Calculated properties

r2SCAN run on orthorhombic NbRhPt₃ (Cmcm, No. 63) finished: atomic volume = 15 Å³/atom
r2SCAN run on Ga5PAs3Sb (Imm2) finished: atomic volume = 23 Å³/atom
PBEsol run on orthorhombic Co₇CuAg₂ (Amm2, No. 38) finished: atomic volume = 12 Å³/atom
PBEsol run on Mg2HgZnSe3S (Cm) finished: atomic volume = 25 Å³/atom
PET-OMAD-S (machine-learned potential) run on monoclinic SbTeSe (C2/m, No. 12) finished: atomic volume = 28 Å³/atom
PET-OMAD-S (machine-learned potential) run on monoclinic HgGa₂Se₂Te₂ (C2, No. 5) finished: atomic volume = 28 Å³/atom
r2SCAN+D3(BJ)-ATM run on orthorhombic ZnO (Pnma, No. 62) finished: atomic volume = 12 Å³/atom [observed: ZnO (P63mc): volume 11.90 Å³/atom (298 K, diffraction)]
rVV10 run on CuZnBi (Cmcm) finished: atomic volume = 21 Å³/atom
PBEsol run on ReB2-type RuB₂ finished: atomic volume = 9 Å³/atom [observed: RuB2 (Pmmn): volume 8.97 Å³/atom (diffraction)]
EAM (force field) run on monoclinic TaW₅ (C2/m, No. 12) finished: atomic volume = 16 Å³/atom
MACE-MPA-0 (machine-learned potential) run on trigonal TiNb₃C₂P₂ (P3m1, No. 156) finished: atomic volume = 13 Å³/atom
r2SCAN run on monoclinic TaPd₃ (P2₁/m, No. 11) finished: atomic volume = 15 Å³/atom [observed: TaPd3 (I4/mmm): volume 15.01 Å³/atom (diffraction)]